Calculated properties

Calculations on LaPd2As2 (Fmmm) with LDA yield a volume per atom of 18.7 Å³/atom.
Calculations on ε-InSe (P-6m2) with PET-OMAD-S+D3(BJ) (machine-learned potential) yield a volume per atom of 27.3 Å³/atom.
With MACE-MPA-0 (machine-learned potential), we obtain for NaNbO3 (R3m) a volume per atom of 13.1 Å³/atom. As measured, NaNbO3 (Pbcm) has a volume of 11.92 Å³/atom (diffraction).
Calculations on Si$_{3}$As$_{4}$ (P$\bar{4}$3m) with RPBE yield a volume per atom of 22.8 Å³/atom.
With PBE, we obtain for TiSnP2N6 (Imm2) a volume per atom of 13.6 Å³/atom.
With WC, we obtain for AgCu$_{3}$Mg$_{2}$ (R$\bar{3}$m) a volume per atom of 15.2 Å³/atom.
With PBE, we obtain for SnIn$_{3}$ (I4/mmm) a volume per atom of 27.7 Å³/atom.
Calculations on PbSnGe$_{2}$Se$_{4}$ (P4/mmm) with MACE-MPA-0 (machine-learned potential) yield a volume per atom of 26.0 Å³/atom.
Calculations on ordered Hg$_{0.5}$Cd$_{0.5}$ (R$\bar{3}$m) with SevenNet-0 (machine-learned potential) yield a volume per atom of 25.1 Å³/atom.
Calculations on ordered In$_{0.5}$Al$_{0.5}$N (I$\bar{4}$2d) with SevenNet-0+D3(BJ) (machine-learned potential) yield a volume per atom of 12.8 Å³/atom.
Calculations on Ru$_{3}$CoSi$_{8}$ (Pm$\bar{3}$m) with LDA yield a volume per atom of 14.0 Å³/atom.
With LDA, we obtain for Ga4P3As (Amm2) a volume per atom of 20.6 Å³/atom.
With MACE-MPA-0 (machine-learned potential), we obtain for WGeSi (Ibam) a volume per atom of 14.4 Å³/atom.
With PBE, we obtain for InGaS3 (R32) a volume per atom of 20.8 Å³/atom.
With PBE, we obtain for ordered Hf$_{0.5}$Ti$_{0.5}$O$_{2}$ (C2/m) a volume per atom of 13.4 Å³/atom.
With EAM (force field), we obtain for AuPt (R$\bar{3}$m) a volume per atom of 16.0 Å³/atom.